Simulation summary

1. Co3Si5 (Cmcm, orthorhombic): r²SCAN volume 11.9 Å³ per atom
2. silicon tetraiodide (Pa-3, cubic): r²SCAN volume 46.6 Å³ per atom; vs observed: volume 42.98 Å³/atom (diffraction)
3. InRuAs2 (P-3m1, trigonal): r2SCAN+rVV10 density 7.80 g/cm³, energy above competing phases 277 meV/atom, cohesive energy 3.99 eV/atom, states at Fermi level 0.57 per eV per atom
4. GaCo3 (P4/mmm, tetragonal): r²SCAN largest atomic moment 2.19 μB, magnetisation 1.30 T, size of the spin polarisation at Fermi level 58 %, lead of parallel spins over the best other order 27 meV per magnetic atom
5. BaY2TiO6 (Pnma): r2SCAN+rVV10 volume 15.1 Å³ per atom
6. MgPNS2 (R-3): r2SCAN+rVV10 calculated band gap 3.39 eV
7. MnZn2O3(310) (Cm, monoclinic): r2SCAN+U surface energy 1.09 J/m²
8. Cu2GeO4 (C2/m, monoclinic), transition: Néel: r2SCAN+U fit to orders Curie-Weiss temperature by the fit to orders -443 K; vs observed: Cu2GeO4 (spinel, I41/amd): Curie-Weiss temperature -89 K